Au3 Pr2 Sb1 (space group #25) | r2SCAN meta-GGA | calculated density: 11.02 g cm⁻³ | ΔE vs. competing phases: 76 meV atom⁻¹ | density of states at the Fermi level: 0.49 per eV per atom
chromium orthoniobate (space group #12) | r2SCAN meta-GGA | bulk modulus B: 179 GPa [experiment: CrNbO4 (alloy, P42/mnm): bulk modulus = 180 GPa]
CuPdSbS3 (space group P212121) | AMSET without the carriers' screening of phonons (r²SCAN's bands fitted to HSE06's, with spin-orbit coupling) | μ_p at 600 K from AMSET: 16 cm²/Vs | AMSET power factor S²σ at optimal hole doping at 600 K: 19.2 μW/(cm K²) | p-type Seebeck coefficient S (10¹⁹ cm⁻³, 600 K, AMSET): 457 μV/K | figure of merit zT at 600 K and optimal hole doping, using an assumed value of κ_l: 0.76 | hole mobility μ_h at 600 K along the second-highest-mobility axis (AMSET): 14 cm²/Vs | hole POP scattering rate at 600 K (undoped crystal): 100.4 per ps
CaCdO2 (space group P4/mmm) | r2SCAN meta-GGA | shear elastic modulus: 69 GPa | Young modulus: 177 GPa
scheelite-type sodium rhenate(VII) | r2SCAN meta-GGA | calculated density: 5.49 g cm⁻³ | ΔE vs. competing phases: -191 meV atom⁻¹ | E_coh per atom: 5.31 eV/atom [experiment: density = 5.39 g/cm³ (298 K)]
Ag2 Si1 Te4 Zn1 (space group #82) | AMSET without the carriers' screening of phonons (r²SCAN's bands fitted to HSE06's, with spin-orbit coupling) | μ_p at 600 K from AMSET: 46 cm²/Vs | AMSET power factor S²σ at optimal hole doping at 600 K: 17.4 μW/(cm K²) | p-type Seebeck coefficient S (10¹⁹ cm⁻³, 600 K, AMSET): 359 μV/K | figure of merit zT at 600 K and optimal hole doping, using an assumed value of κ_l: 0.62 | hole mobility μ_h at 600 K along the second-highest-mobility axis (AMSET): 43 cm²/Vs | hole POP scattering rate at 600 K (undoped crystal): 64.7 per ps
As1 S2 Sb2 (space group #12) | r²SCAN+rVV10 | magnetic moment per atom: 0.00 μ_B/atom
monoclinic lanthanum orthotantalate | HSE06 hybrid DFT | calculated E_g^dir: 5.24 eV | calculated electronic band gap E_g with SOC included: 5.08 eV | calculated density: 7.79 g cm⁻³ | ΔE vs. competing phases: -54 meV atom⁻¹
Sr2Sc2Sn2O (space group I4/mmm) | r2SCAN meta-GGA (remark: without scattering by electrons; metallic, and in good metals electrons carry most of the heat; the lattice part leaves out scattering by electrons, so may be too high) | κ_lat along the a axis at 300 K from the phonon Boltzmann equation in r2SCAN: 6.08 W/m·K | lattice thermal conductivity along the b axis at 300 K (BTE, r2SCAN): 6.08 W/m·K | phonon thermal conductivity along the c axis at 300 K from r2SCAN Boltzmann transport calculations: 1.87 W/m·K | κ_L (avg., isotopically pure, 300 K, r2SCAN-BTE): 4.75 W/m·K | r2SCAN Boltzmann-transport lattice thermal conductivity κ_l along the best-conducting direction at 300 K: 6.08 W/m·K
Co1 Mn2 Sn3 (space group #65), (001) surface plane | r2SCAN meta-GGA | work function Φ: 4.58 eV
Ba2 Cu1 Ge1 Si2 (space group #69), (012) surface plane | r2SCAN meta-GGA | work function Φ: 2.97 eV
C1 Cl1 La2 N3 (space group #65) | r2SCAN meta-GGA | magnetic moment per atom: 0.00 μ_B/atom
O9 Sc4 Sr3 (space group #146), (01-12) surface plane | r2SCAN meta-GGA | specific surface energy: 1.04 J m⁻²
dilithium metasilicate (space group #36) | HSE06 hybrid DFT | magnetic moment per atom: 0.00 μ_B/atom
hexagonal La2O3 (space group P-3m1) | HSE06 hybrid DFT | calculated VBM–CBM gap: 5.28 eV [experiment: band gap = 5.4 eV]
HoRh3Ge7 (space group R-3c) | r²SCAN+rVV10 | V/N: 16.5 Å3/atom